Cs2SI2Br4 (I4/mmm) | TASK | theoretical minimum direct band gap 2.105 eV
Mn5SeTe4 (I-4m2), spins alternating (100) planes | GGA-PBEsol | D_calc 5.210 g/cm3 | avg. NN distance rNN 2.597 angstrom
Mn4V3Ti (C2/m) | r²SCAN (remark: doubtful) | theoretical electronic band gap 0.0 eV
Mn3Sn (Pm-3n) | GGA-PBEsol (remark: not the ground state) | net spin moment 1.1 μB/atom
ZnPt2Sc (P4/mmm) | rMS-RPBEl | density of electronic states g(E) within roughly 0.2 eV on either side of the Fermi level 0.268 states/eV per atom
SnHfSr2Se6 (P4mm) | SCAN | density of electronic states g(E) within roughly 0.2 eV on either side of the Fermi level 0.391 states/eV per atom
V4Co3CdO12 (Im-3) | PET-OMat-S (machine-learned potential) | frequency of the lowest Γ-point optical mode (negative values denote imaginary frequencies) -253.5 1/cm
In2Sc3LuF14 (Imm2) | HSE | threshold energy for strong absorption (10 per micrometer) 5.796 eV | R at 589 nm 5.994 % | n at 589 nm 1.648 | k at 589 nm 0.000 | n at 193 nm 2.171 | k at 193 nm 0.752
In4CuCo3 (P3m1) | MS-B86bl (remark: doubtful: it includes the strain energy of another functional's geometry) | ΔEf 0.3 eV per atom
Y3RuSn3Ge2 (P-62m), -1.5% uniaxial strain along [1-100] | HSE | mean atomic volume 22 Å³ per atom
LiAg9 (P4/m) | SevenNet-0 (machine-learned potential) | ΔEf -0.1 eV per atom
Co5Hf (Cmmm) | GGA-PBEsol | density of electronic states g(E) within roughly 0.2 eV on either side of the Fermi level 0.883 states/eV per atom | spin polarization near the Fermi level -44.26 % | isotropic shear modulus μ (Hill approximation) 95.77 GPa | Hill Young's modulus EH 249.4 GPa | max. atomic spin moment ms 1.362 Bohr magnetons | VRH Poisson's ratio 0.302
SnCdSeTe (P6_3mc) | HLE17 | direction-averaged hole mass mh (harmonic mean) 0.417 m_0
HfZrSiO6 (I4mm), on the lattice of HfZrTiO6 | HSE | theoretical electronic band gap 1.6 eV
CuRu2Ti3 (I4/mmm), 56% unlike-species pairs, I4/mmm ordering | PET-OMAD-S (machine-learned potential) | ΔEf -0.5 eV per atom
L21 Co2MnSi | r²SCAN | D_calc 7.658 g/cm3 | avg. NN distance rNN 2.419 angstrom | lattice constant a 5.585 angstrom | average distance from the Co site to its 8 nearest neighbors 2.419 angstrom [experimental value: a = 5.654 Å (L2_1 Heusler)]
orthorhombic caesium lead bromide (Pnma), -2.4% uniaxial strain parallel to [010] | SOGGA11-X | theoretical electronic band gap 5.4 eV
Cu5AuAg2In6Sn2 (Fmm2), +1.2% biaxial strain in the (010) plane | r²SCAN | mean atomic volume 19 Å³ per atom
beta-FeB (Pnma) | r²SCAN | mean atomic volume 8 Å³ per atom [experimental value: volume 8.23 Å³/atom (300 K, diffraction)]
NaCl-type stannous selenide, +2.25% equibiaxial strain in (111) | AM05 | mean atomic volume 28 Å³ per atom [experimental value: unstrained SnSe (Fm-3m): volume 27.27 Å³/atom (diffraction)]
YMg2SbO6 (R3), [0001], [1-100] shear strain component = +2.4% | PET-MAD-S 1.6 (machine-learned potential) | strain energy Es 1.848 meV/atom | shear stress component 2.106 GPa
AlGa6PSb6 (Imm2) | optPBE-vdW (remark: doubtful: it includes the strain energy of another functional's geometry) | ΔEf -0.2 eV per atom
Ba3SiS4O (R3m) | PBEsol+D3 | theoretical electronic band gap 2.8 eV
Au3Pt2 (R-3m), under 2 GPa pressure | SCAN | density of electronic states g(E) within roughly 0.2 eV on either side of the Fermi level 0.439 states/eV per atom
BiSb3S3 (R-3m) | rVV10 | mean atomic volume 28 Å³ per atom
NiIrCoTa (Pmmm) | GGA-PBEsol (remark: without LO-TO splitting) | highest optical phonon frequency at Γ 257 1/cm
Fe3CoPtNi7 (Pmmm), -1% biaxial strain in the (001) plane | MACE-MPA-0 (machine-learned potential) | strain energy Es 2.114 meV/atom | mean in-plane stress σ∥ (positive = tensile) -2.973 GPa
LaGaN2 (P3121), -3.6% uniaxial strain along [0001] | DD-r2SCANH | theoretical electronic band gap 4.2 eV
CrCdTlI6 (P312) | SevenNet-0 (machine-learned potential) | mean atomic volume 41 Å³ per atom
C2H8ClN5O (P-1), -4.5% strain along [001], no Poisson relaxation | r2SCAN+D3(BJ) (remark: doubtful) | effective mass of electrons 4.69 m_0
Ni15CoFe4 (P4/mmm), under 3 GPa pressure | GGA-PBEsol | mean atomic volume 10 Å³ per atom
L12 MnPt3 (Pm-3m) | r²SCAN | lattice constant a 3.912 angstrom | D_calc 17.75 g/cm3 | avg. NN distance rNN 2.766 angstrom [experimental value: a = 3.9 Å (cP4)]